GW (G0W0 from r2SCAN) gives Hg<sub>3</sub>SnS<sub>4</sub> (space group P-43m) (+2% biaxial strain in the (001) plane, other dimensions held) a calculated smallest direct gap of 1.614 eV. HSE06+D3(BJ) predicts that C28H24N2O4S4 (space group P-1) (at 1 GPa) (remark: doubtful: the cell isn't fully relaxed) has a calculated smallest direct gap of 1.936 eV. Hartree-Fock predicts that BaPbAl4S8 (space group P422) (+1.5% biaxial strain in the (100) plane) has a calculated smallest direct gap of 10.18 eV. DFT (LDA) gives zinc germanium phosphide (ZnGeP<sub>2</sub>) (space group Aem2) (remark: doubtful: the gap is so narrow that the bands may be crossed or inverted) a calculated smallest direct gap of 0.234 eV. As measured, ZnGeP2 (I-42d) has a smallest direct gap of 2.39 eV (300 K, reflectance spectra). DD-r2SCANH gives InAl<sub>5</sub>P<sub>2</sub>As<sub>4</sub> (space group P3m1) a calculated smallest direct gap of 2.286 eV. SCAN+rVV10 predicts that Pb<sub>5</sub>STe<sub>2</sub>Se<sub>2</sub> (space group Imm2) (+1.5% uniaxial strain along [010]) has a calculated smallest direct gap of 0.579 eV. DFT-r2SCAN gives Sn<sub>2</sub>Ge<sub>3</sub>STe<sub>4</sub> (space group C2/m) a calculated smallest direct gap of 0.272 eV. DFT-r2SCAN predicts that LaNaK<sub>2</sub>F<sub>6</sub> (space group I4/m) (+0.75% biaxial strain in the (001) plane) has a calculated smallest direct gap of 7.191 eV. DFT-r2SCAN gives Bi2S2Te (space group Immm) a calculated smallest direct gap of 1.124 eV. BEEF-vdW gives tantalum pentaiodide (TaI<sub>5</sub>) (space group P-1) (at 6 GPa) a calculated smallest direct gap of 0.604 eV. optB86b-vdW gives C<sub>8</sub>H<sub>18</sub>N<sub>2</sub>O<sub>4</sub> (space group C2/m) a calculated smallest direct gap of 5.045 eV. LAK predicts that MoLaN<sub>3</sub> (space group P2<sub>1</sub>/m) has a calculated smallest direct gap of 1.831 eV. DFT-HSE06 gives AgY<sub>5</sub>Se<sub>8</sub> (space group I-4) (+2.25% shear strain between [001] and [100]) a calculated smallest direct gap of 2.591 eV and a median energy of the optical transitions of 5.266 eV. PBEsol+U gives scheelite-type yttrium orthovanadate a calculated smallest direct gap of 3.128 eV. As measured, YVO4 (I41/amd) has a band gap of 3.7 eV (phosphor host, Eu activated). DFT-HSE06 gives Cd<sub>7</sub>Se<sub>3</sub>Te<sub>4</sub> (space group R3m) (+1.2% shear strain between [1-100] and [0001]) a calculated smallest direct gap of 1.028 eV. DFT-HSE06 gives ZnNa<sub>2</sub>GeTe<sub>4</sub> (space group I-4) (on the lattice of Na2ZnSnTe4) a calculated smallest direct gap of 1.983 eV and a hole mass (harmonic mean over directions) of 0.446 m_e. DFT (LDA) predicts that C<sub>9</sub>H<sub>3</sub>BCl<sub>4</sub>F<sub>2</sub>N<sub>2</sub> (space group P-1) has a calculated smallest direct gap of 1.402 eV. DFT (LDA) gives RuN3O3I (space group P63mc) a calculated smallest direct gap of 0.881 eV. DFT-r2SCAN gives layered perovskite strontium pyroniobate (space group Cmc2<sub>1</sub>) a calculated smallest direct gap of 3.335 eV. Experimentally, it has a band gap of 3.9 eV (layered perovskite). r2SCAN+D3(BJ) gives C2N2Se3 (space group Pnma) (at 1 GPa) a calculated smallest direct gap of 2.180 eV. PBEsol+D3 gives Ag<sub>2</sub>SrS<sub>2</sub> (space group I4/mmm) a calculated smallest direct gap of 0.920 eV. DFT-PBEsol predicts that Pb<sub>2</sub>GeSiP<sub>4</sub> (space group I-4) has a calculated smallest direct gap of 0.431 eV. GW (G0W0 from HSE06) predicts that yttrium phosphate (YPO<sub>4</sub>) (space group P6<sub>2</sub>22) has a calculated smallest direct gap of 7.676 eV. Measurements on YPO4 (I41/amd) find an optical gap of 8.55 eV (powder, 7 K, exciton peak in VUV luminescence excitation spectrum). vdW-DF-C09 gives Pb2ScTaO6 (space group P4/mmm) a calculated smallest direct gap of 2.009 eV. DFT-HSE06 predicts that Sn3Cd2S5 (space group R3m) has a calculated smallest direct gap of 1.230 eV. GLLB-SC predicts that thallium indium diselenide (TlInSe<sub>2</sub>) (space group I4/mcm) (on the lattice of TlInTe2) has a calculated smallest direct gap of 2.453 eV. In the lab, TlInSe2 (TlSe type, I4/mcm) shows a smallest direct gap of 1.36 eV (single crystal, forbidden direct transition, extrapolated to zero pressure, optical absorption). RS-DDH predicts that PbLa<sub>2</sub>SrO<sub>6</sub> (space group R-3) has a calculated smallest direct gap of 4.981 eV. DFT-HSE06 gives SnAg<sub>2</sub>BeTe<sub>3</sub>S (space group P1) a calculated smallest direct gap of 1.372 eV and a median energy of the optical transitions of 4.808 eV. DFT (LDA) gives cadmium metaborate (CdB<sub>2</sub>O<sub>4</sub>) (space group I4/m) (-1.2% uniaxial strain along [001]) a calculated smallest direct gap of 3.868 eV. DFT-PBEsol predicts that GeSi<sub>4</sub>C<sub>5</sub> (space group Cm) (on the lattice of SnSi4C5) has a calculated smallest direct gap of 1.941 eV. DFT-HSE06 predicts that SnGaBa<sub>2</sub>P (space group P2<sub>1</sub>/m) has a calculated smallest direct gap of 0.677 eV. RS-DDH gives NaNbO3 (space group P4mm) (+1.8% shear strain between [001] and [110]) a calculated smallest direct gap of 4.609 eV. Experiment gives unstrained NaNbO3 (Pbcm) a smallest direct gap of 4.45 eV (295 K, spectroscopic ellipsometry).